First-principles data

Task: estimate the r2SCAN result for monoclinic Ca₄PBiCl₂ (P2/m, No. 10).
Answer: electron effective mass 0.41 m₀

Task: estimate the PET-OMAD-S (machine-learned potential) result for alpha-rhombohedral B (-0.75% axial strain in the [112̄0] direction).
Answer: mean atomic volume 7.1 Å³ per atom
Experimentally, unstrained B (R-3m) has a volume of 7.32 Å³/atom (diffraction).